{"formula": "Nb5Co3B10", "sg": "C2/m", "xc": "DFT-r2SCAN", "average volume per atom [Å³/atom]": 9.4}
{"formula": "Mg2IrH2", "sg": "#63", "xc": "linear response in r²SCAN", "electron-phonon mass enhancement parameter λ at the r2SCAN level": 0.26}
{"formula": "BaPb4Se5", "sg": "I4/m", "xc": "r²SCAN+rVV10", "calculated band gap [eV]": 1.40}
{"formula": "CdNiF6", "sg": "#148", "xc": "r²SCAN+U", "average volume per atom [Å³/atom]": 10.9}
{"formula": "Rb8CdBr10F40", "sg": "I422", "xc": "DFT-HSE06", "calculated minimum vertical gap between the valence and conduction bands [eV]": 4.73}
{"formula": "Rb2GaBrF4", "sg": "#123", "xc": "r²SCAN+rVV10", "density [g cm⁻³]": 4.32, "E_hull (compound itself excluded from the hull) [meV atom⁻¹]": 15, "cohesive energy of the solid [eV/atom]": 4.00}
{"formula": "Ca2CdAs2", "sg": "#36", "xc": "r²SCAN+rVV10", "formation enthalpy [eV/atom]": -1.12}
{"formula": "Ta2NbN3S3", "sg": "#59", "xc": "DFT-r2SCAN", "density [g cm⁻³]": 6.08, "cohesive energy of the solid [eV/atom]": 6.19}
{"formula": "SiNCl", "sg": "#59", "xc": "r²SCAN+D4", "ε_s": 6.4}
{"formula": "Sm4O4Se3", "sg": "#38", "xc": "r²SCAN, of the electrons alone, at long wavelengths", "refractive index": 2.738, "birefringence": 1.265}
{"formula": "ScSbTe", "sg": "#129", "xc": "DFT-r2SCAN", "average volume per atom [Å³/atom]": 25.6}
{"formula": "Zn2B2O5", "sg": "#2", "xc": "DD-r²SCANH with spin-orbit coupling", "DD-r2SCANH minimum direct gap minus fundamental gap [eV]": 0.01}
{"formula": "LiYS2", "sg": "#166", "xc": "DFT-r2SCAN", "high-frequency dielectric constant ε_∞": 5.30, "frequency of the lowest Γ-point optical mode [cm⁻¹]": 141, "highest zone-centre vibrational frequency including the LO shift [cm⁻¹]": 361, "lowest polar phonon frequency [cm⁻¹]": 141, "Δn(0)": 0.53}
{"formula": "Ba3Ni4P4H2", "sg": "I4/mmm", "xc": "DFT-r2SCAN", "density [g cm⁻³]": 5.37, "E_hull (compound itself excluded from the hull) [meV atom⁻¹]": 26, "cohesive energy of the solid [eV/atom]": 4.12, "DOS at the Fermi level [per eV per atom]": 0.56}
{"formula": "Dy2Ti2O7", "sg": "Fd-3m", "xc": "DFT-r2SCAN", "high-frequency dielectric constant ε_∞": 5.42, "lowest optic-mode frequency ω_opt,min [cm⁻¹]": 18, "highest zone-centre vibrational frequency including the LO shift [cm⁻¹]": 786, "maximum refractive index n over all polarization directions": 2.33, "max. principal BEC of Ti [e]": 6.60, "experimental value": "electronic permittivity = 5 (parameter of oscillator fit to infrared reflectivity)"}
{"formula": "molybdenum(VI) oxide-II", "xc": "r²SCAN+rVV10", "average volume per atom [Å³/atom]": 12.3, "experimental value": "MoO3 (Pnma): volume = 12.69 Å³/atom (diffraction)"}